{"compound": "B3 zinc oxide", "system": "-2.4% [001] uniaxial strain", "method": "PBEsol0", "volume per atom [A^3/atom]": 11.5, "measured": "unstrained ZnO (P63mc): volume = 11.80 Å³/atom (diffraction)"}
{"compound": "InSe (indium monoselenide)", "space_group": "Pnnm", "method": "hybrid DFT (HSE06)", "volume per atom [A^3/atom]": 28.1}
{"compound": "Zn₂SnSiN₄", "space_group": "I4̄", "system": "+2% isotropic strain within the (001) plane", "method": "r2SCAN+D3(BJ)", "volume per atom [A^3/atom]": 11.8}
{"compound": "Sn₃GeS₂Se₆", "space_group": "P3m1", "system": "-1.2% [11̄00] uniaxial strain", "method": "SevenNet-0+D3(BJ) (machine-learned potential)", "volume per atom [A^3/atom]": 24.0}
{"compound": "InB2P3", "space_group": "P3m1", "method": "rev-vdW-DF2", "volume per atom [A^3/atom]": 15.9}
{"compound": "Ni₃AuIn₄", "space_group": "Im3̄m", "method": "DFT (LDA)", "volume per atom [A^3/atom]": 15.7}
{"compound": "BaAs2Bi", "space_group": "C2/m", "method": "DFT (r2SCAN)", "volume per atom [A^3/atom]": 31.9}
{"compound": "SrPdP", "space_group": "I41md", "system": "-0.5% uniaxial strain along [100]", "method": "MACE-MPA-0 (machine-learned potential)", "volume per atom [A^3/atom]": 22.0}
{"compound": "MgLa₃Y₂", "space_group": "P4/mmm", "system": "-0.75% [110] uniaxial strain", "method": "DFT-PBEsol", "volume per atom [A^3/atom]": 31.8}
{"compound": "CdGa₄As₄Te", "space_group": "R3m", "method": "SOGGA", "volume per atom [A^3/atom]": 24.4}
{"compound": "Zr2PdZn3In2", "space_group": "P-4m2", "method": "DFT-PBEsol", "volume per atom [A^3/atom]": 17.5}
{"compound": "K₂SiN₂", "space_group": "I4/mmm", "method": "DFT-PBEsol", "volume per atom [A^3/atom]": 21.1}
{"compound": "Be₂Ge₂PBi₃", "space_group": "C2", "method": "hybrid DFT (HSE06)", "volume per atom [A^3/atom]": 24.8}
{"compound": "HgSn₂ZnSe₄", "space_group": "C2/m", "method": "SevenNet-l3i5 (machine-learned potential)", "remark": "doubtful: it relaxed to a cell whose proportions differ from the given one's by over 8%", "volume per atom [A^3/atom]": 26.3}
{"compound": "Ag₂In₂STe₃", "space_group": "C2", "system": "external pressure of 1.5 GPa", "method": "hybrid DFT (HSE06)", "volume per atom [A^3/atom]": 30.6}
{"compound": "Mg3Zn2O5", "space_group": "I4/mmm", "method": "DFT-PBEsol", "volume per atom [A^3/atom]": 9.5}
{"compound": "TiPt₈", "space_group": "I4/mmm", "method": "SevenNet-0 (machine-learned potential)", "volume per atom [A^3/atom]": 15.5, "measured": "volume = 14.96 Å³/atom (diffraction)"}
{"compound": "WN (tungsten mononitride)", "space_group": "Cm", "method": "TPSS", "volume per atom [A^3/atom]": 10.9, "measured": "WN (P-6m2): volume = 10.23 Å³/atom (diffraction)"}
{"compound": "GaO (gallium monoxide)", "space_group": "Imm2", "method": "GFN1-xTB (tight binding)", "volume per atom [A^3/atom]": 16.6}
{"compound": "MgZnO₂", "space_group": "P6̄m2", "system": "+0.8% [11̄00] uniaxial strain", "method": "rigid-ion Morse (force field)", "volume per atom [A^3/atom]": 11.0}
{"compound": "InAl₅As₆", "space_group": "P3m1", "method": "PET-OMat-S (machine-learned potential)", "volume per atom [A^3/atom]": 24.5}
{"compound": "orthorhombic zinc silicon nitride", "system": "-1% isotropic strain within the (001) plane", "method": "MACE-MPA-0 (machine-learned potential)", "volume per atom [A^3/atom]": 10.5}
{"compound": "CaYRu₂Si₂", "space_group": "P4mm", "method": "r2SCAN+SOC", "volume per atom [A^3/atom]": 19.5}
{"compound": "ZrBiSe", "space_group": "C2/m", "method": "DFT-PBEsol", "volume per atom [A^3/atom]": 24.0}